Calculated properties

Within DFT-PBEsol, Y2Ru3RhB4C2 (C222) is found to have a volume of 12.1 Å³/atom.

Within optB88-vdW, Al2GeS (I-42d) (at 4 GPa) is found to have a volume of 21.2 Å³/atom.

Within PET-OMAD-S (machine-learned potential), CuMo8 (I4/mmm) (+0.5% uniaxial strain along [110]) is found to have a volume of 15.0 Å³/atom.

MgCd7SeTe7 (Pmm2) was studied in DFT-r2SCAN, where its volume equals 34.2 Å³/atom.

BaF2 (P63/mmc) (at 8 GPa) was studied in DFT-r2SCAN, where its volume equals 15.2 Å³/atom. In experiments on BaF2 (Fm-3m) at ambient pressure, the volume is 19.86 Å³/atom (diffraction).

Rb2CuRhF6 (Fm-3m) was studied in PET-MAD-S 1.6+D3(BJ) (machine-learned potential), where its volume equals 14.2 Å³/atom.

Within r2SCAN+D3(BJ), hexagonal Sb2Te (P-3m1) (ε_[11-20] = -1.5%, uniaxial) is found to have a volume of 31.6 Å³/atom.

Ta4AuC2As (P-6m2) was studied in DFT-r2SCAN, where its volume equals 14.5 Å³/atom.

Within DFT-PBEsol, InGaAl5P7 (R3m) (+1% biaxial strain in the (0001) plane) is found to have a volume of 21.4 Å³/atom.

Within SevenNet-l3i5 (machine-learned potential), WMoRuCo (Pmm2) is found to have a volume of 14.2 Å³/atom.

Within DFT-PBEsol, HfNbF6 (Fm-3m) (-1% biaxial strain in the (111) plane) is found to have a volume of 17.5 Å³/atom.

Within DFT-r2SCAN, Mg2ScWO6 (C2/m) is found to have a volume of 11.1 Å³/atom.

Ca2HfBiO6 (R3) (ε_[1-100] = +2%, uniaxial) was studied in DFT-PBEsol, where its volume equals 13.9 Å³/atom.

Ag2ZnSiO4 (C2/m) was studied in DFT-PBEsol, where its volume equals 11.3 Å³/atom. In the lab, Ag2ZnSiO4 (Pc) shows a volume of 12.98 Å³/atom (diffraction).

Within DFT-PBEsol, L12 trinickel aluminide is found to have a volume of 10.9 Å³/atom.

R-phase NiTi (P-3) ((0001)-plane biaxial strain: -1%) was studied in DFT-HSE06, where its volume equals 13.3 Å³/atom. Experimentally, unstrained NiTi (P-3) has a volume of 13.66 Å³/atom (diffraction).

Ag2SnCl6 (R-3) ((0001)-plane biaxial strain: -2%) was studied in PET-OMAD-S+D3(BJ) (machine-learned potential), where its volume equals 22.0 Å³/atom.

FeNi4PdSb (P4/mmm) was studied in DFT-PBEsol, where its volume equals 13.3 Å³/atom.

Within r2SCAN+rVV10, GeBi2Te4 (R-3m) ((10-10)-plane biaxial strain: +1%) is found to have a volume of 33.0 Å³/atom. As measured, unstrained GeBi2Te4 (R-3m) has a volume of 29.61 Å³/atom (diffraction).

Within DFT-PBEsol, MnFeCo20Ni2 (Amm2) (remark: doubtful) is found to have a volume of 10.4 Å³/atom.

C6H8FNO2 (P41) was studied in SevenNet-0+D3(BJ) (machine-learned potential), where its volume equals 8.4 Å³/atom. In the lab, it shows a volume of 8.45 Å³/atom (150 K, diffraction).

iron chromium sulfide (Fd-3m) was studied in DFT-PBEsol (remark: not the ground state), where its volume equals 16.4 Å³/atom. Experimentally, FeCr2S4 (Fd-3m) has a volume of 17.85 Å³/atom (diffraction).

Within MACE-MPA-0 (machine-learned potential), CrFeIr2 (Pmmm) is found to have a volume of 13.3 Å³/atom.

AuIn3P2Te2 (P-4m2) was studied in N12, where its volume equals 28.7 Å³/atom.